Computed values

Task: estimate the WC result for Sr$_2$CaS$_3$ in P$\bar{3}$m1.
Answer: formation energy -2.4 eV per atom

Task: estimate the SevenNet-l3i5 (machine-learned potential) result for CrCo$_5$ in P$\bar{6}$2m (lattice fixed to that of CrIr$_5$) (remark: doubtful: this method may have relaxed the cell to another structure than the given one; without LO-TO splitting).
Answer: ω$_{max}$(Γ) 337 cm⁻¹

Task: estimate the DFT (LDA) result for Mg$_3$RhCu$_2$ in P4/mmm.
Answer: mean density of states in a window of roughly ±0.2 eV centred on E$_F$ 0.322 states/eV per atom, Voigt–Reuss–Hill shear modulus 42.77 GPa, aggregate Young's modulus Y (VRH) 112.0 GPa, c$_{11}$ 126.5 GPa, c$_{12}$ 93.05 GPa and c$_{13}$ 83.14 GPa

Task: estimate the DFT-PBEsol result for Ca$_2$PdZn$_3$ in R$\bar{3}$m.
Answer: formation energy -0.4 eV per atom

Task: estimate the DFT-PBEsol result for Au5AgZn in P4/mmm.
Answer: c$_{33}$ 144.3 GPa, c$_{44}$ 44.39 GPa, Poisson's ratio (Voigt–Reuss–Hill average) 0.419, longitudinal sound velocity v$_l$ (polycrystalline) 3.276 km/s, speed of sound (shear waves, polycrystal) 1.221 km/s and Debye temperature (elastic) 159.5 K

Q: What does DFT (r2SCAN) give for Mo$_2$AuC in P6$_3$/mmc (lattice fixed to that of Nb$_2$AuC)?
A: The phonon-limited in-plane resistivity ρ$_{ab}$ at 300 K is 58.86 micro-ohm cm, the c-axis ρ$_e$-ph at 300 K is 67.81 micro-ohm cm, the λ$_{ep}$ is 1.055 and the electron mean free path at 300 K is 2.139 nm.

Q: What does HSE03+SOC give for CaLuRh2 in P4/mmm?
A: The calculated band gap E$_g$ is 0.0 eV.

Task: estimate the PET-OMat-S (machine-learned potential) result for CsK2Rb2F5 in C2/m (-2% uniaxial strain along [001]).
Answer: strain-induced change in total energy 0.872 meV atom⁻¹ and tension-positive uniaxial stress -0.577 GPa

When CdO (Fm-3m) is measured, the volume is 12.94 Å³/atom (diffraction).
Task: estimate the optB88-vdW result for zinc-blende CdO.
Answer: volume 17 Å3/atom

Task: estimate the SG4 result for Sn$_5$Ge$_4$Si in Imm2 (under 4 GPa pressure).
Answer: volume 26 Å3/atom

Task: estimate the hybrid DFT (HSE06) result for ZrGeO4 in C2/m.
Answer: calculated direct band gap 5.823 eV

Q: What does PET-OMAD-S (machine-learned potential) give for Ba$_3$CaTe$_4$ in Cmmm?
A: The formation energy is -1.7 eV per atom.

Q: What does rev-vdW-DF2 give for Cu$_2$GaBS$_4$ in I$\bar{4}$?
A: The volume is 16 Å3/atom.

Task: estimate the SOGGA11 result for Si$_2$C in I$\bar{4}$m2.
Answer: volume 13 Å3/atom

Q: What does DFT (r2SCAN) give for AlZn in I4$_1$/amd?
A: The formation energy is 0.0 eV per atom.

Q: What does WC give for γ′-Pt$_3$Al ((110) biaxial strain, ε = +0.8%)?
A: The mean density of states in a window of roughly ±0.2 eV centred on E$_F$ is 0.678 states/eV per atom and the mean Fermi speed is 3.811 10⁵ m/s.

Task: estimate the DFT-PBEsol result for CsRb$_3$Te$_4$ in Pm.
Answer: formation energy -0.8 eV per atom

In experiments on Ni3Sn (P63/mmc), the band gap is 0 eV (a metal, no gap).
Q: What does WC give for Ni$_3$Sn in P6$_3$/mmc?
A: The calculated band gap E$_g$ is 0.0 eV.

Task: estimate the PET-OMat-S (machine-learned potential) result for La$_4$P$_3$Sb in Cmmm.
Answer: bulk modulus K 64 GPa

Task: estimate the rVV10 result for InAl$_4$SbAs$_4$ in R3m.
Answer: calculated direct band gap 0.465 eV

Task: estimate the PBEsol+DMFT result for CoPt2Cu in C2/m.
Answer: largest lasting magnetic moment of any d shell in the paramagnetic regime 1.739 μ_B and highest instantaneous on-site magnetic moment of the d electrons 1.927 μ_B

Q: What does SevenNet-l3i5 (machine-learned potential) give for SrLaNi2Sb2 in P-3m1?
A: The formation energy is -0.8 eV per atom.

In experiments on Ca2SnO4 (Pbam) at ambient pressure, the band gap is 5.05 eV.
Task: estimate the hybrid DFT (HSE06) result for Ca2SnO4 in Pbam (at 9 GPa).
Answer: calculated band gap E$_g$ 4.8 eV

Task: estimate the HSEsol result for Sc4HfZrCo6 in I4/mmm.
Answer: net spin moment 0.2 μB/atom